Si6C5Ge in P31m by DFT-HSE06 => computed widest gap near the Fermi level 2.314 eV, computed gap between filled and empty levels 2.314 eV
TiSn2SSe5 in Cm by DFT-PBE => computed band gap 0.00 eV
marcasite-type copper diselenide, (010) face, 12.2 Å slab by DFT-r2SCAN => density of states within about 0.2 eV of the Fermi level 0.499 states/eV per atom
InGaN$_2$ in P3m1, (11-20) face, 8.4 Å slab by DFT-PBEsol => electron affinity 4.70 eV
GeSi$_5$ in I-4m2, (100) face, 7.7 Å film with H-terminated surfaces by PET-OMat-S (machine-learned potential) => surface energy relative to the bulk and H2 molecules 0.111 J/m²
wurtzite gallium antimonide in P6$_3$mc, (11-20) face, 12.8 Å slab by DFT-r2SCAN => electron affinity 3.87 eV [experiment: GaSb (zinc blende, F-43m): electron affinity 4.06 eV]
Fe$_2$CoPt in Immm, (010) face, 6.4 Å slab by DFT-r2SCAN => net moment 2.11 μB per atom
L12 Au$_3$Ni, (111) face, 6.9 Å slab by DFT-PBEsol (remark: doubtful) => density of states within about 0.2 eV of the Fermi level 0.721 states/eV per atom
wurtzite GaN in P63mc by DFT-PBEsol => lattice constant a 3.183 Å, lattice constant c 5.186 Å, density 6.112 g/cm³, mean distance to the nearest neighbour 1.946 Å, shortest distance between two atoms 1.946 Å [experiment: a = 3.18, c = 5.16 Å, density 6.1 g/cm³ (298 K)]
Nb3V in Fm-3m by PET-OMAD-S (machine-learned potential) => volume 16.4 Å³ per atom
ZnGeCSe in I212121, Li substituting for Zn, 12.5% Li by DFT-PBEsol => lattice constant a 4.917 Å, lattice constant b 5.138 Å, lattice constant c 10.55 Å, mean distance from the doped site to its 2 nearest neighbours 2.170 Å, change in volume per atom 0.138 %
Sb2SSeTe in Pm, sheet, 2 layers by PBE+D3(BJ) => cleavage energy 0.39 J/m²
Zr$_3$TiO$_8$ in I-42m, Ti$_{\mathrm{Zr}}^{×}$ defect (4-fold site), 24-atom host supercell by DFT-PBEsol => mean outward shift of the defect site's first shell of neighbours -0.177 Å, largest shift of a host atom 0.243 Å
GaTeCl in Pnnm, freestanding sheet, 3-layer slab by PBE+D3(BJ) => cleavage energy 0.27 J/m²
VCoSi in Pnma, (010) face, 3.6 Å slab by PET-OMat-S (machine-learned potential) => surface energy 2.46 J/m²
chalcopyrite copper indium diselenide, (110) face, 8.2 Å slab by PET-MAD-S 1.6 (machine-learned potential) => surface energy 0.42 J/m²
InGa$_4$Sb$_5$ in Cm, Ga$_{\mathrm{Sb}}^{×}$ defect (site 5 of 5), relative to the pure elements, supercell of 30 atoms by DFT-PBEsol => defect formation energy 0.99 eV
NaNbO$_3$ (sodium niobate) in R3c by DFT (LDA) => lattice constant a 5.426 Å, lattice constant c 13.57 Å [experiment: a = 5.481, c = 13.685 Å (12 K, neutron powder diffraction)]
rhombohedral lanthanum oxyfluoride, (0001) face, 13.4 Å slab by PBEsol+D3(BJ) => surface energy 1.31 J/m²
YScAlN3 in P3m1, neutral Al-on-Y antisite, 24-atom cell by DFT-r2SCAN => computed widest gap near the Fermi level 1.161 eV, computed gap between filled and empty levels 1.161 eV
TiSiN2O in Cc by DFT-PBE => computed band gap 2.37 eV
SnGeBi$_4$Te$_8$ in Cm, freestanding sheet, 2-layer slab by PBE+D3(BJ) (remark: doubtful) => work function 5.11 eV
bcc iron by DFT-PBE => net moment 2.24 μB per atom [experiment: saturation moment per atom 2.2 μB (bcc)]
ScGa$_3$N$_4$ in Pm-3m by DFT-PBEsol => volume 10.0 Å³ per atom